Calculated properties

Fe1 La3 O1 in Pm-3m was studied in r²SCAN, where its atomic volume equals 25 Å3/atom.
Within HSE06, Ge2 Ni1 Sr1 Zn1 in I4mm is found to have an atomic volume of 19 Å3/atom.
InMnVF6 in P312 was studied in LDA, where its atomic volume equals 15 Å3/atom.
La1 O3 Y1 in P-6m2 was studied in PET-OMat-S+D3(BJ) (machine-learned potential), where its atomic volume equals 21 Å3/atom.
N4 W1 Zn3 in I-42m was studied in HSE06, where its atomic volume equals 12 Å3/atom.
In1 O1 Y3 in Pm-3m was studied in MACE-MPA-0 (machine-learned potential), where its atomic volume equals 22 Å3/atom.
Cs2AgNbSe4 in Fddd was studied in GGA-PBEsol, where its atomic volume equals 34 Å3/atom. Measurements on it find a volume of 34.89 Å³/atom (diffraction).
Hf2TiCoV4Ge4 in Amm2 (at 15 GPa) was studied in r²SCAN, where its atomic volume equals 14 Å3/atom.
Within MACE-MPA-0 (machine-learned potential), Cl1 Cs2 O6 Sc1 in Fm-3m is found to have an atomic volume of 16 Å3/atom.
Within MACE-MPA-0 (machine-learned potential), cubic Rb2S is found to have an atomic volume of 40 Å3/atom. Experimentally, it has a volume of 37.31 Å³/atom (diffraction).
Within r²SCAN, Ag2 Au1 Ni5 in Fmm2 (remark: doubtful) is found to have an atomic volume of 13 Å3/atom.
ordered GaSe0.5S0.5 in R3m (+0.5% uniaxial strain along [1-100]) was studied in r²SCAN+D3(BJ), where its atomic volume equals 23 Å3/atom.
Within HISS, wolframite-type ScNbO4 (-1% uniaxial strain along [001]) is found to have an atomic volume of 11 Å3/atom.
Ga2 Ta1 V1 in Pm was studied in r²SCAN, where its atomic volume equals 15 Å3/atom.
Al3 N1 P2 in Imm2 was studied in LDA, where its atomic volume equals 16 Å3/atom.
Within SevenNet-l3i5 (machine-learned potential), Al2 B1 Ga1 P4 in Pmm2 (at 4.5 GPa) is found to have an atomic volume of 17 Å3/atom.
ordered Zr3ZnAl0.5In1.5 in I4mm was studied in r²SCAN, where its atomic volume equals 20 Å3/atom.
Within GGA-PBEsol, Rh2 Ru1 Ti3 in P4/mmm is found to have an atomic volume of 14 Å3/atom.
Within AM05, Br1 Cl3 Pb1 Sr1 in Pmm2 is found to have an atomic volume of 29 Å3/atom.
zircon-type HfSiO4 (+1.5% uniaxial strain along [001]) was studied in B3PW91, where its atomic volume equals 11 Å3/atom. In experiments on unstrained HfSiO4 (I41/amd), the volume is 10.73 Å³/atom (diffraction).
MgCdSSe in P3m1 (at 1.5 GPa) was studied in AM05, where its atomic volume equals 25 Å3/atom.
Within r²SCAN, pyrochlore Lu2V2O7 (+1.2% uniaxial strain along [110]) is found to have an atomic volume of 11 Å3/atom.
scheelite-type BaWO4 in I41/a (+1% biaxial strain in the (001) plane) was studied in r²SCAN, where its atomic volume equals 17 Å3/atom.
SrAuO2 in P4/mmm was studied in LDA, where its atomic volume equals 14 Å3/atom.